PET-OMat-S (machine-learned potential) gives monoclinic CaMg5Ga2 [C2/m, no. 12] a volume of 23.2 Å³ per atom.

As measured, Al2Ge2O7 (C2/c) has a volume of 11.39 Å³/atom (diffraction). r2SCAN meta-GGA predicts that monoclinic Al2Ge2O7 [C2/c, no. 15] has a volume of 11.5 Å³ per atom.

MACE-MPA-0 (machine-learned potential) gives tetragonal Co8Au [I4/mmm, no. 139] a volume of 11.8 Å³ per atom.

r2SCAN meta-GGA gives monoclinic Mg4SnS3Te2 [Cm, no. 8] a volume of 22.3 Å³ per atom.

PET-OMat-S (machine-learned potential) predicts that SrCo5P2 [Immm] has a volume of 13.2 Å³ per atom.

DFT (PBEsol) gives Sr4Mg4GaSiSn2 [Pm] a volume of 27.8 Å³ per atom.

GFN1-xTB (tight binding) predicts that CaPb4Te2Se3 [Cm] has a volume of 26.7 Å³ per atom.

r2SCAN meta-GGA predicts that trigonal Mg2Cd2S3Te [P3m1, no. 156] has a volume of 26.3 Å³ per atom.

r2SCAN meta-GGA gives monoclinic La5TlSe3S [Cm, no. 8] a volume of 29.3 Å³ per atom.

DFT-LDA gives Ba2SrCaO4 [P4/mmm] a volume of 17.9 Å³ per atom.

DFT (PBEsol) gives Rb2PbCd2Se4 [C2/m] a volume of 30.4 Å³ per atom.

SevenNet-0 (machine-learned potential) predicts that tetragonal In3Ga2P5 [I-4m2, no. 119] has a volume of 24.0 Å³ per atom.

Experiment gives TmAu2 (I4/mmm) a volume of 19.69 Å³/atom (diffraction). SevenNet-l3i5 (machine-learned potential) predicts that TmAu2 [I4/mmm] has a volume of 20.7 Å³ per atom.

DFT (PBEsol) predicts that tetragonal MnRh5In4 [P4/mmm, no. 123] has a volume of 15.7 Å³ per atom.

r2SCAN meta-GGA gives tetragonal TiW8 [I4/mmm, no. 139] a volume of 15.9 Å³ per atom.

rev-vdW-DF2 gives triclinic NiSeS5F2 [P1, no. 1] a volume of 19.2 Å³ per atom.

In the lab, CaWO4 (I41/a) shows a volume of 13.04 Å³/atom (298 K, diffraction). DFT (PBEsol) gives CaWO4 [P2/c] a volume of 12.7 Å³ per atom.

HSE06 hybrid DFT gives orthorhombic CdAt2 [Fdd2, no. 43] a volume of 48.4 Å³ per atom.

HSE06 hybrid DFT predicts that monoclinic Mo2As2P [Cm, no. 8] has a volume of 16.4 Å³ per atom.

DFT (PBEsol) gives tetragonal Mg2La2Sb2N [I4/mmm, no. 139] a volume of 23.4 Å³ per atom.

DFT (PBEsol) gives Ga8AsN7 [Fm-3m] a volume of 10.6 Å³ per atom.

DFT (PBEsol) predicts that CsLaTe2 [R3m] has a volume of 41.8 Å³ per atom.

DFT (PBEsol) gives tetragonal Ta5NbIn2 [I4/mmm, no. 139] a volume of 18.4 Å³ per atom.

r2SCAN meta-GGA gives tetragonal WS3 [P4/nmm, no. 129] a volume of 30.2 Å³ per atom.

DFT (PBEsol) gives monoclinic Zr8Ir3Rh3Co2 [Cm, no. 8] a volume of 17.3 Å³ per atom.

PET-OMat-S (machine-learned potential) gives orthorhombic IrFe3Ru5 [Imm2, no. 44] a volume of 12.8 Å³ per atom.

DFT (PBEsol) gives CaLaO4 [Cm] a volume of 14.6 Å³ per atom.

DFT-LDA gives triclinic PdSnS4 [P-1, no. 2] a volume of 19.1 Å³ per atom.

HISS gives trigonal Ti4CuNiAl6 [P-3m1, no. 164] (remark: doubtful) a volume of 14.9 Å³ per atom.

DFT (PBEsol) predicts that orthorhombic HfSnZnN [Cmcm, no. 63] has a volume of 18.0 Å³ per atom.

HSE06 hybrid DFT gives orthorhombic Cd3Hg2Te5 [Imm2, no. 44] a volume of 35.3 Å³ per atom.

In experiments on CoIn3 (P42/mnm), the volume is 20.70 Å³/atom (diffraction). PET-OMat-S (machine-learned potential) gives tetragonal CoIn3 [P4_2/mnm, no. 136] a volume of 21.2 Å³ per atom.